rVV10 predicts that HfSnPtSe6 [R3, no. 146] (under biaxial strain of +1.2% in the (0001) plane) (remark: without LO-TO splitting) has a highest optical phonon frequency at Γ of 203 cm-1.

PET-MAD-S 1.6 (machine-learned potential) gives KMg4As3 [R-3m, no. 166] (fixed KMg4Sb3 cell) (remark: without LO-TO splitting) a highest optical phonon frequency at Γ of 333 cm-1.

DFT (r2SCAN) gives Ti6Al3CN2 [C2/m, no. 12] (fixed Hf6Al3CN2 cell) (remark: without LO-TO splitting) a highest optical phonon frequency at Γ of 572 cm-1.

DFT (PBEsol) predicts that Zr6CB5 [P4/mmm] (remark: without LO-TO splitting) has a highest optical phonon frequency at Γ of 552 cm-1.

SG4 predicts that MgZrIrGa [F-43m, no. 216] (remark: without LO-TO splitting) has a highest optical phonon frequency at Γ of 317 cm-1.

hybrid DFT (HSE06) gives YZrIr2Al [I-4m2, no. 119] (ε = +2.4% along [001], all other strain components zero) (remark: without LO-TO splitting) a highest optical phonon frequency at Γ of 339 cm-1.

rev-vdW-DF2 predicts that BN (boron nitride) [Fmm2, no. 42] (remark: without LO-TO splitting) has a highest optical phonon frequency at Γ of 1342 cm-1. In the lab, BN (hexagonal, AA' stacking, P63/mmc) shows a highest zone-centre phonon of 1367 cm⁻¹ (infrared spectroscopy).

DFT (r2SCAN) predicts that MgBeZn2Te4 [R3m, no. 160] (under biaxial strain of -0.8% in the (10-10) plane) (remark: without LO-TO splitting) has a highest optical phonon frequency at Γ of 472 cm-1.

PET-OMAD-S (machine-learned potential) gives Hf2MoRu [P4/mmm, no. 123] (remark: without LO-TO splitting) a highest optical phonon frequency at Γ of 194 cm-1.

DFT (r2SCAN) gives SrPb2Bi [P4/mmm, no. 123] (+1.6% (110) biaxial strain, out-of-plane dimension fixed) (remark: without LO-TO splitting) a highest optical phonon frequency at Γ of 119 cm-1.

DFT (r2SCAN) gives MgCd3STe3 [Amm2] (remark: without LO-TO splitting) a highest optical phonon frequency at Γ of 274 cm-1.

PET-OMat-S (machine-learned potential) gives YPd2Al3 [P6/mmm, no. 191] (under biaxial strain of +1.5% in the (10-10) plane) (remark: without LO-TO splitting) a highest optical phonon frequency at Γ of 430 cm-1.